Formula	Symmetry	System	Method	Calculated band gap [eV]	measured
ordered Sc₁.₅Al₀.₅BN₃	No. 38	-	vdW-DF	0.53	-
zinc-blende Si₀.₅Ge₀.₅	-	-	GW (G0W0 from PBE)	1.01	Si0.5Ge0.5 (alloy, amorphous): optical gap 1.45 eV (film, hydrogenated a-Si,Ge:H, about 50 at.% Ge, glow discharge, Tauc plot)
Ba4PdO6	R-3c	+2.4% biaxial strain in the (10-10) plane, other dimensions held	LAK	1.63	-
BiCl₆Cs₂Cu	No. 225	lattice parameters set to Cs₂CuInCl₆ values	rev-vdW-DF2	0.75	-
BrClInNa	No. 99	-	PBE	2.14	-
ordered Sc₀.₅Ga₀.₅N	No. 156	-	HSE06	3.48	-
α-BiB3O6	C2	-	HSE06	5.30	band gap 4.55 eV (single crystal)
ordered Mg₀.₅Zn₀.₅SnO₃	No. 146	under biaxial strain of -0.75% in the (0001) plane	PBE	2.12	-
Se	No. 12	-	HSEsol	0.00	Se (hexagonal tellurium structure): band gap 1.8 eV (298 K)
BiRuZr	No. 189	under an applied pressure of 4 GPa	PBE	0.00	-
O₃SrTi	No. 221	lattice parameters set to SrHfO₃ values	GW (G0W0 from PBE)	2.84	unstrained O3SrTi (Pm-3m): band gap 3.2 eV (powder, photoelectrochemical photocurrent spectrum)
AuBr	No. 141	under an applied pressure of 6 GPa	GW (G0W0 from PBE)	1.45	-